Calculated properties

With GGA-PBE, we obtain for a (11-20)-oriented CuPt-ordered GaAs0.5Sb0.5 surface in R3m, rhombohedral (6.2 Å slab) (remark: doubtful: it includes the strain energy of another functional's geometry) a γ_surf of 0.5 J/m^2.

With GGA-PBEsol, we obtain for a neutral Zn vacancy (next to 3 S and 1 Se) in Cd2Zn2Se2TeS in P3m1 (32-atom cell) (remark: doubtful: the moment doesn't fit the electron count, so bands are partly filled on this k-mesh) a net magnetic moment of the simulation cell (spin only) of 0.547 μ_B and a largest local magnetic moment (spin contribution) of 0.058 μ_B.

Measurements on GaAlO3 (alloy, R-3c) find a band gap of 6.45 eV (film, XPS energy-loss onset). Calculations on the (100) surface of monoclinic GaAlO3 in C2/m (11.7 Å film) with HSE06@PBE yield a calculated band gap of 5.0 eV.

With GGA-PBEsol, we obtain for the (110) surface of Ru2Pt2NiAl5 in P4mm (6.5 Å film) an electron work function of 4.7 eV.

Calculations on the (110) surface of herzenbergite (SSn) (7.6 Å slab) with GGA-PBE yield an average nearest-neighbor distance of 2.598 angstrom, a slab thickness between the outermost nuclei of 6.486 angstrom and a minimum nearest-neighbour distance of 2.548 angstrom.

Calculations on ordered Sn0.25Ge0.25Si0.5O2 in Cmm2, orthorhombic with MACE-MPA-0 (machine-learned potential) yield a ΔEf of -2.2 eV per atom.

With GGA-PBEsol, we obtain for a (11-20)-oriented Al2NP surface in R-3m, rhombohedral (7.8 Å slab) a γ_surf of 0.9 J/m^2.

With GGA-PBE, we obtain for a (100)-oriented monoclinic AlNbO4 surface in C2/m, monoclinic (5.8 Å slab) a γ_surf of 0.6 J/m^2.

Calculations on a (11-20)-oriented ordered LiTa0.5Nb0.5O3 surface in R-3, rhombohedral (10.4 Å slab) with HSE06@PBE (remark: doubtful: the cells may differ in a second way, such as a distortion that only some of them made, so their differences needn't come from the stated change) yield a calculated minimum vertical band gap of 5.143 eV.

Measurements on Cs2O (R-3m) find a formation enthalpy of -345.9 kJ/mol (298 K, thermochemical tables). With GGA-PBEsol, we obtain for anti-CdCl2-type Cs2O in R-3m, rhombohedral a ΔEf of -1.1 eV per atom.

With GGA-PBE, we obtain for a (10-10) surface slab of Fe2Ni (parent-cubic {211} orientation, thickness of about 10 Å, with replacement of the outermost iron by manganese) an average nearest-neighbor distance of 2.461 angstrom, a distance between the outermost atomic planes of 9.393 angstrom and a distance from a substituent to the closest unsubstituted atom of the slab of 2.494 angstrom.

With PW91, we obtain for a (110)-oriented CsCl-type AgCd surface (14.1 Å slab) (remark: doubtful) a DOS near EF (about ±0.2 eV) of 0.291 states/eV per atom.

When WS2 (R3m) is measured, the ionisation energy is 5.74 eV (film, 1 layer). With r2SCAN+rVV10, we obtain for a sheet of 2H-WS2 in P63/mmc (1 layer) an ionization potential of 5.9 eV.

Calculations on As substituting for S (site 7 of 7) in Sn4S7Se in Pm (1 in 14) with PBE+D3(BJ) (remark: doubtful) yield a calculated largest energy gap near the Fermi level of 0.214 eV.

Calculations on a (110)-oriented N2OTi2Zr surface in I4mm, tetragonal (6.6 Å slab) with GGA-PBEsol yield a γ_surf of 1.3 J/m^2.

Calculations on a bromine dopant on a selenium site (Br_Se) in ordered Mg0.5Zn0.5Se in R-3m, rhombohedral (1/26 substitution) with LDA yield a calculated largest energy gap near the Fermi level of 0.263 eV and a calculated E_LUMO − E_HOMO of 0.000 eV.